We ran HSE06@PBE on c-zirconia (under an applied pressure of 3 GPa) and found that its calculated band gap is 5.37 eV. In the lab, ZrO2 (cubic, Fm-3m) at ambient pressure shows a band gap of 5.7 eV.
When gallium antimonide is calculated with B3PW91, the calculated band gap is 0.62 eV. When it is measured, the band gap is 0.8 eV (80 K, optical absorption edge).